{"compound": "MnGe2SeTe2", "space_group": "Immm", "method": "r²SCAN", "remark": "not the ground state", "density [g/cc]": 6.013, "average nearest-neighbor distance [Å]": 2.836, "lattice parameter a [Å]": 4.104, "lattice constant b [Å]": 5.871, "cell parameter along the c axis [Å]": 12.25, "mean distance d_avg of the 6 nearest atoms from the Mn site [Å]": 2.892}
{"compound": "Zr6O2N", "space_group": "P-31m", "method": "SevenNet-0 (machine-learned potential)", "isotropic shear modulus μ (Hill approximation) [GPa]": 56.85, "polycrystalline Young's modulus (Hill) [GPa]": 154.9, "elastic stiffness c11 [GPa]": 296.0, "elastic stiffness c12 [GPa]": 154.8, "elastic stiffness c13 [GPa]": 137.3, "elastic stiffness c33 [GPa]": 250.8}
{"compound": "TaRu", "space_group": "P4/mmm", "method": "r²SCAN", "remark": "doubtful: two programs disagree under PBEsol", "extinction coefficient at 193 nm": 3.330}
{"compound": "Zr3B2", "space_group": "P4/mbm", "method": "rev-vdW-DF2", "heat of formation [eV per atom]": -0.5}
{"compound": "Ba2AgGa2O6", "space_group": "C2/m", "method": "SevenNet-l3i5 (machine-learned potential)", "volume per atom [A^3/atom]": 18}
{"compound": "Sc4ZrFe5", "space_group": "P4/mmm", "system": "at a pressure of 6 GPa", "method": "PBEsol+SOC", "net spin moment [Bohr magnetons per atom]": 0.3}
{"compound": "Sc9Al3N2", "space_group": "P-3m1", "system": "at a pressure of 12 GPa", "method": "LDA", "remark": "doubtful: the average over energy may be far from the value at the Fermi level itself, and can even change the other way", "density of states N(E) averaged over approximately E_F ± 0.4 eV [states/eV per atom]": 0.700}
{"compound": "SrCa5Pt3Li3", "space_group": "Cm", "system": "at a pressure of 2 GPa", "method": "GGA-PBEsol", "computed E_g [eV]": 0.0}
{"compound": "In2Al5P4As3", "space_group": "R3m", "method": "r²SCAN", "lattice parameter a [Å]": 4.008, "cell parameter along the c axis [Å]": 69.17, "density [g/cc]": 3.692, "average nearest-neighbor distance [Å]": 2.433}
{"compound": "YbPt", "space_group": "Pm-3m", "method": "HSE", "remark": "doubtful", "computed E_g [eV]": 0.3}
{"compound": "FeCo2PtN", "space_group": "P4/mmm", "system": "at a pressure of 3 GPa", "method": "HSE", "density of states N(E) averaged over approximately E_F ± 0.2 eV [states/eV per atom]": 0.220, "spin polarization near the Fermi level [%]": -58.19, "largest atomic spin magnetic moment [Bohr magnetons]": 3.250}
{"compound": "Sc2TeS", "space_group": "R-3m", "method": "PET-OMat-S (machine-learned potential)", "elastic stiffness c44 [GPa]": 55.26, "Poisson's ratio ν_H in the Hill approximation": 0.271, "polycrystalline P-wave velocity [km s⁻¹]": 5.298, "polycrystalline shear wave velocity [km s⁻¹]": 2.970, "Debye temperature from elastic wave velocities [K]": 354.2}
{"compound": "Fe3Pt2Ni", "space_group": "C2/m", "method": "HSE12s", "density of states N(E) averaged over approximately E_F ± 0.2 eV [states/eV per atom]": 0.326, "spin polarization near the Fermi level [%]": -32.89, "largest atomic spin magnetic moment [Bohr magnetons]": 3.528}
{"compound": "Mg4CuGa", "space_group": "I422", "method": "vdW-DF-cx", "density of states N(E) averaged over approximately E_F ± 0.2 eV [states/eV per atom]": 0.372}
{"compound": "quartz-type GeO2", "system": "-2% strain applied along the [0001] axis", "method": "HSE06+BSE", "ground-state direct-exciton binding energy [eV]": 0.812, "refractive index at 589 nm including excitonic effects": 1.801, "measured": "unstrained GeO2 (quartz, P3121): refractive index 1.735"}
{"compound": "Hf3Nb4N7", "space_group": "C2/m", "method": "r²SCAN", "bulk elastic modulus [GPa]": 279}
{"compound": "In2Ga2STe5", "space_group": "Cm", "system": "+4.5% biaxial strain in the (100) plane", "method": "GGA-PBEsol", "density of states N(E) averaged over approximately E_F ± 0.2 eV [states/eV per atom]": 0.072, "E_strain [meV/atom]": 21.20, "average in-plane stress (tensile positive) [GPa]": 2.252}
{"compound": "C6H14Cl4CoN2", "space_group": "P21/c", "method": "rVV10", "volume per atom [A^3/atom]": 10, "measured": "volume 10.79 Å³/atom (120 K, diffraction)"}
{"compound": "Mo2IrPt5", "space_group": "Amm2", "system": "biaxially strained by -2% in the (001) plane", "method": "PBEsol+DMFT", "long-time d-shell moment in the paramagnet (maximum over sites) [Bohr magnetons]": 0.211, "largest instantaneous d-shell magnetic moment [Bohr magnetons]": 1.784, "m*/m_band": 1.070}
{"compound": "InSbTe2", "space_group": "C2/m", "system": "at a pressure of 1 GPa", "method": "r²SCAN", "computed E_g [eV]": 0.4}
{"compound": "C8H18N4O6", "space_group": "P21/c", "method": "N12", "electron band mass [m0]": 5.52}
{"compound": "Ag3BiSe4", "space_group": "P-43m", "method": "PET-MAD-S 1.6 (machine-learned potential)", "lowest q = 0 optical phonon frequency ν_opt (minus sign if imaginary) [cm-1]": 19.56}
{"compound": "chalcopyrite CdSiP2", "system": "biaxially strained by -0.75% in the (001) plane", "method": "TASK", "hole eff. mass (directional harmonic avg.) [m0]": 0.329, "measured": "unstrained CdSiP2 (chalcopyrite, I-42d): hole mass 0.7 m_e"}
{"compound": "BaTi2O5", "space_group": "Pnma", "system": "biaxially strained by -0.75% in the (100) plane", "method": "GW (G₀W₀@r2SCAN)", "computed E_g [eV]": 4.9, "measured": "unstrained BaTi2O5 (C2): band gap 3.4 eV (single crystal, optical absorption edge)"}